| Crystal | Symmetry | Functional | Mean atomic volume [A^3/atom] | measured |
|---|---|---|---|---|
| FeGeHf | Pnma, no. 62 | r2SCAN | 15.7 | - |
| MoNNb | P4/nmm, no. 129 | r2SCAN | 12.4 | - |
| NpPd$_{2}$Sb$_{2}$ | I4/mmm, no. 139 | PBE | 22.6 | - |
| La3Ni2TaO9 | P-3m1 | r2SCAN+U | 12.5 | - |
| B$_{15}$Mo$_{4}$V | P$\bar{6}$m2, no. 187 | PBE | 8.4 | - |
| Na2CuN | Pbcm | HSE06 | 15.4 | - |
| Ta3WC2 | P3m1 | r2SCAN | 13.4 | - |
| K2MnWO5 | P4mm | r2SCAN+U | 14.1 | - |
| Pd2DySb | P6_3/mmc | PBE | 20.5 | - |
| Cr$_{3}$FeP$_{4}$ | P2$_{1}$, no. 4 | r2SCAN | 13.1 | - |
| EuIr4In2Ge4 | I-42m | r2SCAN | 19.1 | - |
| AgBaO$_{5}$RuSr | Pmmm, no. 47 | r2SCAN | 14.8 | - |
| B$_{2}$F$_{4}$O$_{9}$Si$_{4}$ | P1, no. 1 | PBE | 27.7 | - |
| Mg(OH)$_{2}$·H$_{2}$O | P2$_{1}$, no. 4 | r2SCAN+D3 | 7.5 | - |
| potassium monoferrite (KFeO$_{2}$) | I$\bar{4}$2d, no. 122 | HSE06 | 15.9 | KFeO2 (Pbca): volume 15.55 Å³/atom (diffraction) |
| Ir$_{3}$NiSi$_{2}$ | P$\bar{3}$m1, no. 164 | r2SCAN | 12.8 | - |